{"compound": "HfPd2Si2", "space_group": "I4/mmm", "method": "WC", "calculated band gap [eV]": 0.0}
{"compound": "Zn3SeTe2", "space_group": "P63mc", "system": "(10-10) surface, 10.9 Å film", "method": "HSE06", "surface energy [J/m²]": 0.2}
{"compound": "Co2ZnAl3", "space_group": "P4/mmm", "method": "PBEsol", "density of states within about 0.2 eV of the Fermi level [states/eV per atom]": 0.481, "spin polarisation near the Fermi level [%]": 19.51, "largest spin moment on one atom [μB]": 0.288}
{"compound": "cubic MoAl12", "space_group": "No. 204", "system": "Co_Al, 8.33% Co substitution", "method": "HSE06", "density of states within about 0.4 eV of the Fermi level [states/eV per atom]": 0.325}
{"compound": "Sn2SSe", "space_group": "R3m", "system": "neutral Sn vacancy (next to 3 Se), 28-atom cell, from the pure elements", "method": "rVV10", "remark": "doubtful: it relaxed to a cell whose proportions differ from the given one's by over 8%", "formation energy [eV]": 1.4}
{"compound": "monoclinic Ca3Au2Zn9", "space_group": "No. 12", "system": "Au_Ca (q = 0) (next to 2 Au and 14 Zn), 28 atoms per supercell, pure elements as reference", "method": "r²SCAN+SOC", "formation energy [eV]": 1.6}
{"compound": "monoclinic Ru3OsP2O10", "space_group": "No. 12", "method": "PBEsol", "volume [Å³ per atom]": 11}
{"compound": "rhombohedral Mo6Ni7(10-11)", "space_group": "No. 166", "system": "slab thickness = 12.1 Å", "method": "r2SCAN", "density of states within about 0.2 eV of the Fermi level [states/eV per atom]": 1.209}
{"compound": "tetragonal YC2", "space_group": "No. 139", "system": "F_C, 1/16 substitution", "method": "HSE06", "density of states within about 0.4 eV of the Fermi level [states/eV per atom]": 0.191}
{"compound": "trigonal ordered Sn0.25Si0.25Ge0.5(10-10)", "space_group": "No. 164", "system": "H-terminated 3.6 Å slab", "method": "r2SCAN", "electron affinity [eV]": 3.5}
{"compound": "orthorhombic Y2ZnAl", "space_group": "No. 38", "system": "Zn_Al (q = 0), 24 atoms per supercell, pure elements as reference", "method": "PBEsol", "formation energy [eV]": 0.2}
{"compound": "Sr2SbBr", "space_group": "I41/amd", "method": "HSE06", "elastic constant C44 [GPa]": 12.76, "Poisson's ratio (Hill average)": 0.230, "longitudinal speed of sound in a polycrystal [km/s]": 3.276, "transverse speed of sound in a polycrystal [km/s]": 1.941, "elastic Debye temperature [K]": 192.4}
{"compound": "rhombohedral YNiAl4Ge2", "space_group": "No. 166", "experiment": "a = 4.083, c = 30.845 Å (polycrystal, Guinier powder X-ray diffraction)", "method": "r2SCAN", "lattice constant a [Å]": 4.070, "lattice constant c [Å]": 30.86, "density [g/cm³]": 4.510, "mean distance to the nearest neighbour [Å]": 2.510, "shortest distance between two atoms [Å]": 2.378}
{"compound": "tetragonal FePdP", "space_group": "No. 129", "method": "PBEsol", "volume [Å³ per atom]": 12}
{"compound": "trigonal VSn4S3Se7", "space_group": "No. 156", "system": "Bi_Sn (site 2 of 4), 1/12 substitution", "method": "r²SCAN+D3(BJ)", "remark": "doubtful: the cells may differ in a second way, such as a distortion that only some of them made, so their differences needn't come from the stated change", "net spin moment of the cell [μB]": 3.263}
{"compound": "orthorhombic V5Si(100)", "space_group": "No. 65", "system": "slab thickness = 4.1 Å", "method": "r2SCAN", "work function [eV]": 4.6}
{"compound": "Y8As3Te4S", "space_group": "R-3m", "method": "PET-OMat-S (machine-learned potential)", "formation energy [eV per atom]": -1.6}
{"compound": "monoclinic HfMoPt4Si6", "space_group": "No. 6", "system": "Al_Si (next to 2 Hf, 2 Mo and 2 Pt), 1/12 substitution", "method": "rev-vdW-DF2", "density of states within about 0.4 eV of the Fermi level [states/eV per atom]": 0.314}
{"compound": "monoclinic La2Pd6BSn", "space_group": "No. 12", "method": "r2SCAN", "density of states within about 0.4 eV of the Fermi level [states/eV per atom]": 0.462}
{"compound": "orthorhombic BeCdSe2", "space_group": "No. 31", "system": "Mg_Be, 1/8 substitution", "method": "PET-MAD-S 1.6+D3(BJ) (machine-learned potential)", "substitution energy [eV]": -1.1}
{"compound": "monoclinic Sc4Ga2Ge3O15", "space_group": "No. 9", "method": "MACE-MPA-0 (machine-learned potential)", "formation energy [eV per atom]": -2.6}
{"compound": "tetragonal WCo2Pt(100)", "space_group": "No. 119", "system": "slab thickness = 5.5 Å", "method": "PBEsol", "surface energy [J/m²]": 3.3}
{"compound": "triclinic Y6Si2AsTe3", "space_group": "No. 2", "method": "MS0", "density of states within about 0.4 eV of the Fermi level [states/eV per atom]": 0.216}
{"compound": "rhombohedral K4Au7Ge2", "space_group": "No. 166", "system": "Al_Ge, 1/4 substitution", "method": "BLYP", "density of states within about 0.4 eV of the Fermi level [states/eV per atom]": 0.240}